Compound; Symmetry; Case; Functional; Remark; Result; measured
rhombohedral CaZnAsCl; R-3m; -; PET-OMAD-S+D3(BJ) (machine-learned potential); -; lowest optical phonon at the zone centre (negative if imaginary) 46.96 cm⁻¹; -
rhombohedral Mg3MoO6; R3; -; HSE; -; computed band gap 3.85 eV; -
In2AlP2Sb; Cm; -; r²SCAN; without LO-TO splitting; highest zone-center phonon 414 cm⁻¹; -
orthorhombic CsKPdCl4; Pmmm; +3% biaxial (001) strain at constant perpendicular cell length; r²SCAN; -; static dielectric constant 5.2; -
CdZn2SSe2; Cm; -; r2SCAN+D3(BJ)-ATM; doubtful: it includes the strain energy of another functional's geometry; formation energy -0.85 eV per atom; -
Hg3NBr3; Pm; -; SOGGA; -; volume 26.2 Å³ per atom; -
W2NiAl3; R-3m; -; r²SCAN; -; formation energy -0.29 eV per atom; -
orthorhombic Sc4AsP2Te; Cmmm; -; HSE; -; bulk modulus 93 GPa; -
W2MoSnC4; P3m1; -; r²SCAN; -; formation energy 0.48 eV per atom; -
Tl2MnSnSe4; I-42m; on the lattice of Tl2MnSnTe4; GGA-PBEsol; doubtful: the result may have an error that comes from the set-up or the analysis; largest spin moment on one atom 4.281 μB; -
tetragonal PbTe2; I4/mcm; -; GFN1-xTB (tight binding); without LO-TO splitting; highest zone-center phonon 223 cm⁻¹; -
ZnIn3PSe4; P1; -; PET-MAD-S 1.6 (machine-learned potential); -; bulk modulus 35 GPa; -
cubic TiIr; Pm-3m; -; MS-B86bl; doubtful; mean Fermi velocity 3.018 10⁵ m/s; -
orthorhombic silver copper sulfide (AgCuS); Cmcm; -; GGA-PBEsol; -; formation energy -0.11 eV per atom; -
cubic ordered CaS0.75Se0.25; Pm-3m; -; AM05; -; computed smallest direct gap 2.208 eV; -
orthorhombic ordered Ga0.5Al0.5As0.5Sb0.5; Pmm2; -; PET-OMat-S (machine-learned potential); -; "mean lattice thermal conductivity at 300 K 27.80 W/(m K); mean lattice thermal conductivity at 300 K with a single isotope of each element 28.20 W/(m K)"; -
Mo2CSi; Pmm2; -; DFT-LDA; -; formation energy -0.07 eV per atom; -
rhombohedral Ba2AuN; R3m; -; mBEEF; -; electron effective mass 0.45 electron masses; -
trigonal Mo3IrCuAl3; P3m1; -; DFT-LDA; doubtful: the average over energy may be far from the value at the Fermi level itself, and can even change the other way; density of states within about 0.2 eV of the Fermi level 0.531 states/eV per atom; -
hexagonal MgMoN2; P6_3/mmc; +2.4% biaxial (11-20) strain at constant perpendicular cell length; HSE03; -; computed band gap 1.08 eV; -
monoclinic scandium(III) sulfide (Sc2S3); C2/m; -; DFT-LDA; -; computed smallest direct gap 1.385 eV; Sc2S3 (Fddd): band gap 2.8 eV
rhombohedral ordered Ge0.7Si0.3; R3m; -; optB86b-vdW; -; volume 22.7 Å³ per atom; -
monoclinic GaB3As2PSb; Cm; -; HSE12s; -; computed band gap 0.40 eV; -
tetragonal KLiSe; P4/nmm; -; DFT-LDA; -; volume 22.4 Å³ per atom; volume 24.62 Å³/atom (diffraction)